{"compound": "Sr2PbZr3O9", "space_group": "P4/mmm", "system": "at 4 GPa", "method": "DFT (PBE)", "volume [Å³/atom]": 14.2}
{"compound": "PbSiO3", "space_group": "Pm-3m", "method": "DFT (PBEsol)", "volume [Å³/atom]": 10.2, "expt.": "PbSiO3 (P2/c): volume = 14.93 Å³/atom (diffraction)"}
{"compound": "Ru2PtAgAl", "space_group": "I4mm", "system": "+4.5% uniaxial strain along [110]", "method": "MS2", "volume [Å³/atom]": 14.5}
{"compound": "Ga4PSb3", "space_group": "P-43m", "method": "revPBE+D3(BJ)", "volume [Å³/atom]": 26.1}
{"compound": "WMoSi4", "space_group": "P4/mmm", "method": "MACE-MPA-0 (machine-learned potential)", "volume [Å³/atom]": 13.5}
{"compound": "wurtzite SiGe", "system": "under uniaxial strain of +1% in the [1-100] direction", "method": "GFN1-xTB (tight binding)", "volume [Å³/atom]": 23.3}
{"compound": "SnGeSTe", "space_group": "Cm", "method": "DFT (PBE)", "volume [Å³/atom]": 27.2}
{"compound": "VGe3", "space_group": "Pm-3n", "system": "under uniaxial strain of +0.75% in the [111] direction", "method": "DFT (PBEsol)", "volume [Å³/atom]": 15.8}
{"compound": "TiTa6", "space_group": "R-3", "method": "DFT (PBEsol)", "volume [Å³/atom]": 17.5}
{"compound": "TiZr", "space_group": "Pmmn", "method": "PET-MAD-S 1.6 (machine-learned potential)", "volume [Å³/atom]": 20.7}
{"compound": "tantalum(V) oxide", "space_group": "Cmmm", "system": "(100) biaxial strain, ε = -0.5%", "method": "PET-MAD-S 1.6+D3(BJ) (machine-learned potential)", "volume [Å³/atom]": 13.6, "expt.": "unstrained Ta2O5 (Pmmm): volume = 12.73 Å³/atom (diffraction)"}
{"compound": "ilmenite magnesium metastannate", "method": "DFT (PBEsol)", "volume [Å³/atom]": 11.3}
{"compound": "cubic RbPbBr3", "space_group": "Pm-3m", "method": "DFT (PBE)", "volume [Å³/atom]": 42.8}
{"compound": "In2Ga3P5", "space_group": "C2", "method": "vdW-DF", "volume [Å³/atom]": 24.3}
{"compound": "ScPb2TaO6", "space_group": "Amm2", "system": "(010) biaxial strain, ε = +2.4%", "method": "SevenNet-l3i5 (machine-learned potential)", "volume [Å³/atom]": 14.7}
{"compound": "Sc2In2YAlN6", "space_group": "Cm", "method": "DFT (PBE)", "volume [Å³/atom]": 14.9}